Simulation summary

compound & symmetry & functional & average volume per atom [Å^3/atom] & measured \\
\hline
NaTaMoO$_6$ & Cm & r2SCAN+rVV10 & 13.3 & - \\
Ba$_2$NiTiO$_6$ & R-3m & r2SCAN+rVV10 & 12.6 & - \\
ScTeBr & Pmmn & r2SCAN+rVV10 & 30.3 & - \\
K$_2$S$_3$ & Cmc2$_1$ & r2SCAN+rVV10 & 26.3 & volume = 27.08 Å³/atom (diffraction) \\
PdBi & P6$_3$/mmc & r2SCAN & 22.6 & volume = 22.04 Å³/atom (diffraction) \\
Hf$_4$NiP$_2$Te$_2$ & P-3m1 & r2SCAN+rVV10 & 21.2 & - \\
hexagonal Na$_3$P & - & r2SCAN & 22.9 & volume = 23.32 Å³/atom (165 K, diffraction) \\
LaCoSi$_2$ & Cmcm & r2SCAN & 17.9 & - \\